Computed values

Calculations on trigonal LaAlV₂O₈ (P3̄m1, trigonal) with r²SCAN yield a pressure coefficient of the band gap dE_g/dP of 14.6 meV/GPa, a calculated band gap volume deformation potential of -1.71 eV, a calculated change in the smallest direct energy gap per unit volumetric strain of -1.70 eV and a K of 117 GPa.
With r²SCAN, we obtain for trigonal NaRhSe₂ (P3̄m1, trigonal) a pressure coefficient of the band gap dE_g/dP of 10.1 meV/GPa, a calculated band gap volume deformation potential of -0.60 eV, a calculated change in the smallest direct energy gap per unit volumetric strain of -0.38 eV and a K of 59.5 GPa.
With r²SCAN, we obtain for γ-P3N5 (Imm2) a pressure coefficient of the band gap dE_g/dP of 19.1 meV/GPa, a calculated band gap volume deformation potential of -2.33 eV and a K of 122 GPa. In the lab, it shows a bulk modulus of 116 GPa (powder, synchrotron XRD in a diamond anvil cell to 32.6 GPa).
With r²SCAN+rVV10, we obtain for C11H5F4NO (P-1) a pressure coefficient of the band gap dE_g/dP of -59.3 meV/GPa, a calculated band gap volume deformation potential of 0.82 eV, a calculated change in the smallest direct energy gap per unit volumetric strain of 1.28 eV and a K of 13.8 GPa.
With r²SCAN+rVV10, we obtain for Cu2CdGeTe3Se (Cm) a pressure coefficient of the band gap dE_g/dP of 17.8 meV/GPa, a calculated band gap volume deformation potential of -1.02 eV, a calculated change in the smallest direct energy gap per unit volumetric strain of -2.61 eV and a K of 57.0 GPa.
With r²SCAN+U, we obtain for rhombohedral Mg₈Mn₃O₁₁ (R3̄m, rhombohedral) a pressure coefficient of the band gap dE_g/dP of 28.1 meV/GPa, a calculated band gap volume deformation potential of -4.62 eV, a calculated change in the smallest direct energy gap per unit volumetric strain of -4.66 eV, a fractional change in magnetic moment per fractional change in volume of 0.09 and a K of 164 GPa.
Calculations on RbEu3F10 (Fm-3m) with r²SCAN yield a pressure coefficient of the band gap dE_g/dP of 1.9 meV/GPa, a calculated band gap volume deformation potential of -0.17 eV, a calculated change in the smallest direct energy gap per unit volumetric strain of -0.32 eV, a fractional change in magnetic moment per fractional change in volume of 0.04 and a K of 87.4 GPa.
Calculations on MgZn7Se8 (F-43m) with r²SCAN yield a pressure coefficient of the band gap dE_g/dP of 66.7 meV/GPa, a calculated band gap volume deformation potential of -4.19 eV and a K of 62.9 GPa.